First-principles data

Formula  Symmetry  Case  Method  Remark  Result  experiment
TiNb5  C2/m  -  PET-OMat-S (machine-learned potential)  -  formation energy from the elements 0.01 eV atom⁻¹  -
LaAg2Ga2  I4/mmm  -  HSE12s  -  electronic density of states near the Fermi level (within about 0.2 eV) 0.431 states/eV per atom  -
Li1 P1 Ru1 Ti1  #216  -  LDA  -  mh* (harmonic average over directions) 0.783 mₑ  -
Cl6 Cs1 Fr1 Ti1  #216  -  r2SCAN+D3(BJ)  -  static dielectric constant 5.8  -
Ti1 Y4 Zn6 Zr1  #12  -  HSE06  -  V/N 21.2 A^3/atom  -
Ta6C5  C2/m  -  vdW-DF3-opt2  -  V/N 11.9 A^3/atom  -
Al5 Rh1  #189  -  r2SCAN  doubtful  bare c-axis plasma frequency ωp,c 5.221 eV  -
Ge1 Sc2 Te4  #166  -  optB86b-vdW  -  electronic density of states near the Fermi level (within about 0.2 eV) 0.927 states/eV per atom  -
O6 Pb2 Sb1 Y1  #12  +3% shear strain between [001] and [010]  r2SCANh+SOC  -  total energy per atom referenced to zero strain 2.701 meV atom⁻¹; shearing stress (τ) 2.027 GPa  -
K3Ag3AsP  R3m  -  LDA  -  mh* (harmonic average over directions) 0.407 mₑ  -
Ga3GeCN3  Pm  at 4.5 GPa  r2SCAN  -  longest center-to-vertex distance in the N coordination polyhedron 1.965 Å; relative change in volume ΔV/V0 -2.198 %  -
Al1 B4 N5  #119  at 10 GPa  r2SCAN  without LO-TO splitting  highest Γ-point phonon frequency 1244 cm^-1  -
Ge1 O5 Sr3  #215  at 10 GPa  PBEsol  -  V/N 15.0 A^3/atom  -
dicalcium cuprate (Ca2CuO3)  #71  -  PBEsol+U  -  V/N 12.1 A^3/atom  volume = 12.56 Å³/atom (diffraction)
Ag2 Co1 Ni3  #10  on the lattice of CoNi3Cu2  MACE-MPA-0 (machine-learned potential)  without LO-TO splitting  highest Γ-point phonon frequency 341 cm^-1  -
Ag1 Cu1 O4 Sr2  #12  -  PBEsol  doubtful  electron effective mass 1.07 mₑ  -
Na2O  Fm-3m  -  LDA  -  polycrystalline Poisson's ratio ν (Hill average) 0.237; vL (polycrystal) 6.409 km/s; shear sound speed (polycrystalline) 3.761 km/s; θD from elastic constants 525.0 K  -
O6 Pd2 Zr1  #162  -0.5% uniaxial strain along [1-100]  r2SCAN  -  cell length a 5.075 Å; c-axis lattice parameter 4.543 Å; volumetric mass density 6.538 g/cm³; nearest-neighbor distance averaged over all atoms 2.001 Å; min. Pd–1NN distance 1.987 Å; longest center-to-vertex distance in the Pd coordination polyhedron 1.988 Å  -
Ge1 Si3 Sn6  #160  at 3 GPa  r2SCAN  -  V/N 27.7 A^3/atom  -
Hg8 Se1 Te7  #156  -  PET-OMat-S (machine-learned potential)  -  isotropic shear modulus μ (Hill approximation) 12.54 GPa; Young's modulus (Voigt–Reuss–Hill average) 33.27 GPa; elastic constant C11 49.72 GPa; elastic constant C12 26.37 GPa; elastic constant C13 19.82 GPa; elastic constant C33 57.14 GPa  -
As1 Br6 Li2 Rb1  #148  -  PBEsol  -  lowest Γ-point phonon frequency excluding acoustic modes (imaginary reported as negative) 41.11 cm^-1; one-third of the trace of the high-frequency dielectric tensor 3.589; directionally averaged long-wavelength refractive index 1.895; optical anisotropy Δn (ne − no) -0.282  -
Ag3 Au1 Cs6 I2  #107  -  r2SCAN  -  V/N 45.0 A^3/atom  -
Bi2 Mg1 O6  #136  +1% biaxial strain in the (001) plane  r2SCAN  -  total energy per atom referenced to zero strain 1.727 meV atom⁻¹; avg. in-plane stress (+ = tension) 2.157 GPa  -
As1 Ga2 In1 P2  #1  -  r2SCAN  -  electron effective mass 0.09 mₑ  -